DFT results

HSEsol predicts that HfTiS₄ in No. 119 (+1.5% (100) biaxial strain) has a calculated lowest direct bandgap of 0.980 eV.
r2SCAN gives GeSn₇ in No. 215 a calculated E_gap of 0.0 eV.
HSEsol gives MgHgS₂ in No. 123 a calculated E_gap of 0.0 eV.
PBEsol gives Sc₃Al₂N₅ in No. 12 (uniaxial [100] strain of +1.5%) a volume per atom of 10 Å^3/atom.
PBE predicts that Ti₂NbN₃ in No. 71 (+2% equibiaxial strain in (100), other strain components zero) has an average nearest-neighbour interatomic distance of 2.154 angstrom, a shortest N nearest-neighbour distance of 2.139 angstrom and a d_max from N to its first coordination shell of 2.224 angstrom.
MACE-MPA-0 (machine-learned potential) gives MgHfO₃ (magnesium hafnate) in No. 161 a B_0 of 162 GPa.
LDA gives InB3N4 in Pmm2 an E_form of -0.5 eV/atom.
LDA predicts that Ga₂S₃ (gallium sesquisulfide) in No. 44 (under an applied pressure of 2 GPa) has a d_max from S to its first coordination shell of 2.292 angstrom and a dilatation ΔV/V of -4.163 %.
In experiments on CrPS4 (C2), the volume is 20.16 Å³/atom (diffraction). optB88-vdW predicts that CrPS4 in C2/m (spins alternating (110) planes) has a volume per atom of 20 Å^3/atom.
r2SCAN gives GaGeInO₄ in No. 160 a volume per atom of 13 Å^3/atom.
PBE gives ScAlN₂ in No. 166 (-1% (112̄0) biaxial strain) (remark: without LO-TO splitting) a highest phonon wavenumber at q = 0 (without LO–TO splitting) of 681 cm^-1.
In experiments on SiC (R3m), the volume is 10.35 Å³/atom (diffraction). PET-OMat-S (machine-learned potential) gives SiC (carborundum) in No. 156 a volume per atom of 10 Å^3/atom.
Experiment gives GeZrO4 (I41/a) a volume of 10.41 Å³/atom (diffraction). r2SCAN predicts that GeZrO₄ in No. 115 has a volume per atom of 11 Å^3/atom.
PBE predicts that Ca₂ZrSnO₆ in No. 87 has an E_form of -2.7 eV/atom.
PBE predicts that IrRhCo₈ in No. 156 (+1.5% equibiaxial strain in (0001), other strain components zero) has an average nearest-neighbour interatomic distance of 2.518 angstrom, a shortest Ir nearest-neighbour distance of 2.623 angstrom and a d_max from Ir to its first coordination shell of 2.633 angstrom.
LDA predicts that TaNbP₂ in No. 25 has a density of electronic states g(E) within roughly 0.2 eV on either side of the Fermi level of 0.213 states/eV per atom.
PBE gives PtCoSi₄ in No. 166 (under an applied pressure of 16 GPa) a volume per atom of 14 Å^3/atom.
rev-vdW-DF2 gives TiVGe₄ in No. 22 (uniaxial [100] strain of -0.8%) a density of electronic states g(E) within roughly 0.2 eV on either side of the Fermi level of 0.461 states/eV per atom.
Experimentally, Ti (P63/mmc) has a volume of 17.66 Å³/atom (diffraction). LDA predicts that face-centered cubic titanium has a volume per atom of 16 Å^3/atom.
PBEsol predicts that LuScO₃ (lutetium scandium oxide) in No. 156 has a minimum optical phonon frequency ω_min at the Γ point (imaginary modes negative) of 149.6 cm^-1, a mean clamped-ion dielectric constant of 4.765, a direction-averaged n(0) of 2.183 and a Δn (n_e − n_o) of -0.067.
r2SCAN+rVV10 predicts that Al₂SeS in No. 187 (-0.75% (0001) biaxial strain) has a strain energy per atom of 1.158 meV atom⁻¹ and an average of the two in-plane principal stresses (tension taken as positive) of -1.036 GPa.
RPBE gives an atomically thin sheet of NiO (nickel monoxide) a density of electronic states g(E) within roughly 0.4 eV on either side of the Fermi level of 0.865 states/eV per atom, a spin polarization near E_F of -51.65 % and a maximum site-projected spin moment of 0.959 μB.
PBE predicts that Ga₂Al₂AsP₃ in No. 42 (uniaxial [010] strain of -1%) has an orientationally averaged effective hole mass (harmonic average) of 0.245 m_0, a strain energy per atom of 0.832 meV atom⁻¹ and a uniaxial tensile stress (negative in compression) of -1.243 GPa.
LDA predicts that InGa₂Sb₃ in No. 156 (remark: doubtful) has a C44 of 25.25 GPa, a Poisson's ratio ν_H in the Hill approximation of 0.278, an empirically predicted hardness H_V of 4.061 GPa, a polycrystalline P-wave velocity of 3.899 km/s, a transverse sound velocity v_t of the polycrystalline aggregate of 2.161 km/s and an elastic-constant Debye temperature T_D of 231.2 K.